* GeSi10Sn3 (Cm): r²SCAN cell length a 13.34 Å, unit-cell edge length b 4.002 Å, c 12.11 Å
* CoPt4Ni4 (I4/mmm), (100) surface, 11.9 Å film: HISS magnetic moment 0.85 μ_B/atom
* BaAu2GaGe (P4/nmm), (100) surface, 9.2 Å film: TM electronic DOS in a window of about ±0.2 eV centered on the Fermi energy 0.556 states/eV per atom
* ThNiSi (I41md): MVS electronic DOS in a window of about ±0.2 eV centered on the Fermi energy 0.801 states/eV per atom
* IrSb2Sc6 (P-62m): r2SCAN+SOC (remark: doubtful: it includes the strain energy of another functional's geometry) formation energy -0.90 eV per atom
* RhSi2Ti2(100) (P4/mbm), t_film = 12.2 Å: GGA-PBEsol calculated energy gap 0.00 eV
* NbW2Mo4 (I4mm), (100) surface, 7.9 Å film: r2SCAN+SOC calculated energy gap 0.00 eV
* LiNbO6Sc2 (R3), W(Nb) center, 1 out of 4: WC calculated largest E_g near the Fermi energy 3.325 eV, calculated gap between the highest occupied and lowest unoccupied levels 0.151 eV
* CuTaTi(100) (P4/nmm), t_film = 4.8 Å: HSE electronic DOS in a window of about ±0.2 eV centered on the Fermi energy 0.650 states/eV per atom
* C2SeTeZr4 (P-6m2), Ti(Zr) center (site 1 of 2), 1 out of 16: r2SCAN+SOC electronic DOS in a window of about ±0.4 eV centered on the Fermi energy 0.252 states/eV per atom
* Cu7LaO12 (Im-3), neutral La(Cu) center (4-fold site), 40 atoms/cell: HSE electronic DOS in a window of about ±0.4 eV centered on the Fermi energy 0.220 states/eV per atom
* CoPd2 (Immm), (001) surface, 16.2 Å film: PBEsol+SOC calculated energy gap 0.00 eV
* Sn2Ge2SeSTe2 (Pm): r2SCAN+rVV10 hole eff. mass (directional harmonic avg.) 0.261 m0, formation energy referenced to the Pm phases of SnGeSTe and SnGeSeTe 5.581 meV per atom
* Ga4InP2Sb3 (R3m), neutral P(i) center, 30-atom cell, chemical potentials of the pure elements: PET-MAD-S 1.6 (machine-learned potential) E_f 2.50 eV
* Rb2Mn3S4 (Ibam): r²SCAN (remark: not the ground state) cell length a 6.023 Å, unit-cell edge length b 11.31 Å, c 13.76 Å
* Cu3Rh (I4/mmm), Li(Cu) center (site 1 of 2), 1 out of 24: r²SCAN electronic DOS in a window of about ±0.4 eV centered on the Fermi energy 0.785 states/eV per atom
* RuNiSi (P3m1): GGA-PBEsol stiffness matrix element C33 402.4 GPa, stiffness matrix element C44 79.13 GPa, Poisson's ratio ν_H in the Hill approximation 0.381
* YNi4Cu8 (C2/m), neutral Cu vacancy (10-fold site), 26-atom cell: LDA electronic DOS in a window of about ±0.4 eV centered on the Fermi energy 0.651 states/eV per atom
* Ge4Ni3RuSr2 (C222): GGA-PBEsol (remark: doubtful: it relaxed to a cell whose proportions differ from the given one's by over 8%) electronic DOS in a window of about ±0.4 eV centered on the Fermi energy 0.552 states/eV per atom, polycrystalline shear modulus in the Voigt-Reuss-Hill approximation 49.41 GPa, polycrystalline Young's modulus (Hill) 124.0 GPa, highest zone-center phonon frequency of the computed cell 274.1 1/cm, formation energy referenced to the I4/mmm phases of SrRu2Ge2 and SrNi2Ge2 -4.441 meV per atom, Poisson's ratio ν_H in the Hill approximation 0.255
* marrite (AgAsPbS3): HSE cell length a 6.083 Å, unit-cell edge length b 12.72 Å, c 7.476 Å, mass density 5.580 g/cm^3, mean distance to the closest neighbouring atom 2.392 Å, angle β between the conventional lattice vectors a and c 89.04 deg [measured: a = 5.985 Å (back-reflection Weissenberg XRD, on the paper's own axes), density = 5.822 g/cm³ (marrite, X-ray density)]
* AlO4V(001) (C2/m), t_film = 18.1 Å: GGA-PBEsol ionisation energy 7.11 eV
* GaMo6Si (Pm-3), In(Si) center, 1 out of 4: rev-vdW-DF2 electronic DOS in a window of about ±0.4 eV centered on the Fermi energy 0.491 states/eV per atom
* Al3Hf2Ru (R-3m): r²SCAN electronic DOS in a window of about ±0.4 eV centered on the Fermi energy 0.698 states/eV per atom
* K3CaHP2O8 (C2/m): HSE cell length a 9.919 Å, unit-cell edge length b 5.754 Å, c 7.449 Å
* Ag6AuPd (P-6m2), Zn(Au) center, 1 out of 6: HSE energy of substitution 0.01 eV
* Al2Ga4N5P (R3): r²SCAN cell length a 5.666 Å, c 15.96 Å
* α-O3SiSr (C2/c), In(Sr) center (site 2 of 2), 1 out of 6: HSE cell length a 12.27 Å, unit-cell edge length b 7.183 Å, c 10.93 Å, volume change per atom -0.378 %
* CuPd4Sn3Sr2 (P-4m2): GGA-PBEsol electronic DOS in a window of about ±0.4 eV centered on the Fermi energy 0.518 states/eV per atom
* P2Pd7Sn (Fmmm): BEEF-vdW (remark: doubtful: it includes the strain energy of another functional's geometry) formation energy -0.45 eV per atom
* FeO6Ta2(010) (C2/m), t_film = 3.8 Å: r²SCAN magnetic moment 0.44 μ_B/atom
* Co2N (Pnnm), (100) surface, 4.2 Å film: GGA-PBEsol γ_surf 2.26 J/m²
* FeSe2Tl (C2/m): HISS (remark: not the ground state; doubtful) calculated energy gap 0.00 eV [measured: band gap = 0.68 eV (electrical conductivity vs temperature)]